Computed values

With r²SCAN, we obtain for Mo4CoGaS8 [No. 216] (remark: doubtful: the cell's symmetry or starting geometry may have kept it from a lower structure) a computed band gap of 0.00 eV.
With vdW-DF2, we obtain for a W atom occupying a Pb lattice site in galena (lead monosulfide) (1/16 substitution) (remark: doubtful: the moment doesn't fit the electron count, so bands are partly filled on this k-mesh) a computed largest gap near EF of 0.950 eV and a computed occupied-unoccupied gap of 0.000 eV. Experiment gives undoped PbS (Fm-3m) a band gap of 0.41 eV (direct).
Calculations on Hf2Ge [No. 140] with HISS yield a density of electronic states g(E) within roughly 0.4 eV on either side of the Fermi level of 0.267 states/eV per atom.
With LDA, we obtain for Lu2AlGaC2 [No. 6] a density of electronic states g(E) within roughly 0.4 eV on either side of the Fermi level of 0.128 states/eV per atom.
With HSE06, we obtain for LiBa4Bi3O12 [No. 229] an atomic volume of 15.3 Å³ per atom.
With BEEF-vdW, we obtain for the Ca3CuN2O(110) surface [No. 123] (thickness t = 4.9 Å) an E_vac − EF of 3.48 eV.
With rSCAN, we obtain for Hf6CrSn2 [No. 189] a density of electronic states g(E) within roughly 0.4 eV on either side of the Fermi level of 0.809 states/eV per atom.
With HSE06, we obtain for an Au atom occupying a Cu lattice site in Ti2CuSn [No. 123] (1/8 substitution) a substitutional energy of -0.56 eV.
Calculations on the (010) surface of Pd3Ag2Sn [Cmmm] (18.4 Å film) with vdW-DF yield an E_vac − EF of 4.33 eV.
Calculations on barium chromate(VI) (BaCrO4) [No. 63] with PBEsol yield a bulk modulus K of 45 GPa. Experimentally, BaCrO4 (Pnma) has a bulk modulus of 53 GPa (high-pressure X-ray diffraction in methanol-ethanol).
Calculations on the (010) surface of SrMgAgAl2 [Imm2] (9.0 Å film) with AM05 (remark: doubtful: it includes the strain energy of another functional's geometry) yield a surface energy of 0.97 J/m².
With PBEsol, we obtain for WNi2Ru2 [No. 12] a density of electronic states g(E) within roughly 0.4 eV on either side of the Fermi level of 1.079 states/eV per atom and a mixing energy relative to WNi4 and WRu4 in the I4/m structure of 48.14 meV/atom.
With r²SCAN, we obtain for a neutral vacancy on the Ni sublattice in ScNi4Zn [No. 216] (24-atom supercell, referenced to the pure elements) an E_form of 1.61 eV.
Calculations on the (11-20) surface of TiTaW [P3m1] (11.3 Å film) with vdW-DF (remark: doubtful: it includes the strain energy of another functional's geometry) yield a surface energy of 2.36 J/m².
With MACE-MPA-0 (machine-learned potential), we obtain for YScInAl [No. 216] a ΔEf of -0.41 eV atom⁻¹.
With PBEsol, we obtain for a Cu atom occupying a Ga lattice site (4-fold site) in Ca2ZnGa3Al4 [No. 115] (1/12 substitution) (remark: doubtful) a density of electronic states g(E) within roughly 0.4 eV on either side of the Fermi level of 0.241 states/eV per atom.